First-principles data

r2SCAN+rVV10 predicts that NbSi (Pnma, No. 62) has a magnetic moment per atom of 0.00 μB per atom.
HSE predicts that La2NiMnO6 (P21/c) has a computed energy band gap of 2.92 eV. As measured, it has a band gap of 1.42 eV (monoclinic B-site ordered double perovskite, ceramic, UV-visible absorption).
PET-MAD, by classical dynamics at 300 K predicts that NiZnGa (P4_2/mmc, No. 131) (temperature: 1600) has a linear expansion coefficient α at 300 K from uMLIP molecular dynamics of 12.4 ppm/K.
r2SCAN+rVV10 predicts that YGaI (P-3m1, No. 164) has a ΔHf of -1.23 eV per atom.
RPBE predicts that the Ag2ZnSiTe3S(010) surface (Cm, No. 8) has an adsorption energy of atomic carbon at the GGA-RPBE level of 4.10 eV.
RPBE predicts that the In2BiTe(0001) surface (P-3m1, No. 164) (remark: on (0001), C nearest to In, O to In and Te) has a dissociative adsorption barrier of gas-phase CO2 (RPBE) of 3.523 eV and an ETS for CO2 dissociation in RPBE of 3.52 eV.
RPBE predicts that the Ba6In5N(10-14) surface (R-3c, No. 167) (remark: relaxed again to a volume 8% larger than its try's) has an adsorption energy of atomic nitrogen at the GGA-RPBE level of -0.55 eV.
r²SCAN gives HgGeS (P2_1/m, No. 11) a computed energy band gap of 0.85 eV.
r²SCAN gives Sc15C19 (P4/mnc, No. 128) a Wulff shape elongation of 1.28, a degree of flatness of the equilibrium particle shape of 1, an area fraction of the dominant facet family in the Wulff shape of 36 %, a Wulff-averaged surface energy of 1.65 J/m2, a 5 nm particle formation energy of -0.401 eV per atom and a particle sphericity from the Wulff construction of 0.93.
an estimate of Ce³⁺'s light (r2SCAN+U ΔSCF and a learned potential's force constants, scaled to measurement) gives RbYO2 (R-3m, No. 166) a predicted energy of the 5d–4f luminescence of Ce³⁺ of 1.85 eV.
G0W0 from r2SCAN gives LiNiSbO4 (Imma, No. 74) (start: r²SCAN) a QP gap Eg from r2SCAN-based G0W0 of 3.33 eV, a smallest direct QP gap between same-spin bands from single-shot GW on r2SCAN of 3.33 eV, an exchange splitting of the conduction band minimum from G0W0 on top of r2SCAN of 0.00 eV and an energy separation between the spin-up and spin-down valence band maxima in single-shot GW starting from r2SCAN of 0.00 eV.
r²SCAN gives Y2Ta3Si4 (Pnma, No. 62) a cell volume per atom of 17.8 Å³/atom.